DFT results

LaNiBN (P4/nmm)
functional: GGA-PBEsol
atomic volume: 12.8 Å³ per atom
measured: volume = 13.29 Å³/atom (diffraction)

AgAl (R-3m)
functional: PET-OMat-S (machine-learned potential)
atomic volume: 17.1 Å³ per atom
measured: volume = 17.18 Å³/atom (diffraction)

CuPt-ordered In0.5Ga0.5Sb
functional: GGA-PBEsol
atomic volume: 31.6 Å³ per atom

InGa2Al2Sb5 (R3m)
functional: MACE-MPA-0+D3(BJ) (machine-learned potential)
atomic volume: 29.9 Å³ per atom

CuGaSSe (Cc)
functional: SevenNet-0 (machine-learned potential)
atomic volume: 20.8 Å³ per atom

ordered Sn0.125Ge0.25Si0.625 (Cm)
functional: GGA-PBE
atomic volume: 23.0 Å³ per atom

Hf2SnPbSi4O16 (Imm2)
functional: GGA-PBE
atomic volume: 10.4 Å³ per atom

ordered SnS1.5Se0.5 (P2_1/m)
functional: SevenNet-0+D3(BJ) (machine-learned potential)
atomic volume: 23.4 Å³ per atom

TiNbC2 (R-3m)
functional: PET-MAD-S 1.6 (machine-learned potential)
atomic volume: 10.7 Å³ per atom

ordered GeS0.75Se1.25 (C2)
functional: GGA-PBE
atomic volume: 27.9 Å³ per atom

SrCaScVO6 (I-4)
functional: CHGNet 0.3.0 (machine-learned potential)
atomic volume: 12.2 Å³ per atom

ordered Sn0.25Si0.75 (P-4m2)
functional: GFN1-xTB (tight binding)
atomic volume: 24.1 Å³ per atom

NaAgIn2S4 (C2)
functional: PET-MAD-S 1.6+D3(BJ) (machine-learned potential)
atomic volume: 25.1 Å³ per atom

rock-salt titanium nitride
functional: GGA-PBEsol
atomic volume: 9.3 Å³ per atom
measured: volume = 9.49 Å³/atom (diffraction)

TlGaSeTe (P6_3mc)
functional: PBE+D3(BJ)
atomic volume: 29.9 Å³ per atom

In3AlAsP2Sb (Ima2)
functional: LDA
atomic volume: 26.5 Å³ per atom

ordered W0.5Mo0.5N (P-3m1)
functional: GGA-PBEsol
atomic volume: 9.9 Å³ per atom

Ga5N4As (Cm)
functional: GGA-PBE
atomic volume: 13.7 Å³ per atom

AsP (R3m)
functional: r2SCAN+D3(BJ)
atomic volume: 18.7 Å³ per atom

TiNbO4 (Cmmm)
functional: GGA-PBE
atomic volume: 11.3 Å³ per atom

zinc-blende boron phosphide (F-43m)
functional: r²SCAN
atomic volume: 11.7 Å³ per atom
measured: volume = 11.68 Å³/atom (diffraction)

LiAg3Cl4 (C2/m)
functional: PET-MAD-S 1.6 (machine-learned potential)
atomic volume: 20.4 Å³ per atom

spinel magnesium gallate (Fd-3m)
functional: GGA-PBEsol
atomic volume: 10.5 Å³ per atom

zinc-blende cadmium telluride
functional: RPBE
atomic volume: 38.0 Å³ per atom
measured: volume = 34.01 Å³/atom (diffraction)

half-Heusler HfPtGe
functional: PET-OMat-S (machine-learned potential)
atomic volume: 19.6 Å³ per atom

TiBiRu2O6 (R3)
functional: WC
remark: doubtful
atomic volume: 11.7 Å³ per atom

KAlTi2O6 (Amm2)
functional: MACE-MPA-0 (machine-learned potential)
atomic volume: 16.8 Å³ per atom

AgPt (P4/mmm)
functional: EAM (force field)
atomic volume: 15.3 Å³ per atom

Al4PAs2Sb (Cm)
functional: MACE-MPA-0 (machine-learned potential)
atomic volume: 23.9 Å³ per atom

Cd2HgSTe2 (Imm2)
functional: r²SCAN
atomic volume: 31.9 Å³ per atom

Ba2Sr2MoRuO8 (Amm2)
functional: MACE-MPA-0 (machine-learned potential)
atomic volume: 15.3 Å³ per atom

SnNb2S6 (C2/m)
functional: PBE+D3(BJ)
atomic volume: 19.6 Å³ per atom